crystal  symmetry  case  theory  remark  result  experiment
monoclinic KSnFI$_2$  P2$_1$/m  (001) plane strained biaxially by -1.5%  SevenNet-l3i5+D3(BJ) (machine-learned potential)  doubtful: it relaxed to a cell whose proportions differ from the given one's by over 8%; without LO-TO splitting  highest-frequency Γ mode without LO–TO splitting 328 cm-1  -
rhombohedral CaCd$_2$Zn$_2$Te$_5$  R3m  +1.5% uniaxial deformation along [0001], cell otherwise fixed  PET-MAD-S 1.6 (machine-learned potential)  without LO-TO splitting  highest-frequency Γ mode without LO–TO splitting 228 cm-1  -
epsilon-indium(III) sulfide  -  (11-20) plane strained biaxially by -3%, remaining dimensions unchanged  TASK  -  theoretical bandgap energy 2.3 eV  unstrained In2S3 (beta, tetragonal, I41/amd): band gap = 2.0 eV (single crystal, optical absorption)
triclinic Ag$_2$Zn$_2$AlInSe$_6$  P1  -  hybrid DFT (HSE06)  -  volume 25 A^3/atom  -
hexagonal Ca$_3$Ag  P-6m2  constrained to the Ca$_3$Mg lattice  DFT (r2SCAN)  -  theoretical bandgap energy 0.0 eV  -
cubic IrPdZnGa  F-43m  -  hybrid DFT (HSE06)  -  theoretical bandgap energy 0.0 eV  -
hexagonal LaAgCuAl$_3$  P-6m2  constrained to the LaAgCuZn$_3$ lattice  DFT (PBEsol)  -  electron-phonon resistivity at 300 K 15 μΩ·cm  -
orthorhombic Hf$_3$ZrTi$_2$Au$_3$Cu$_3$  Cmm2  uniaxially strained by -1.2% along [001]  HISS  -  theoretical bandgap energy 0.0 eV  -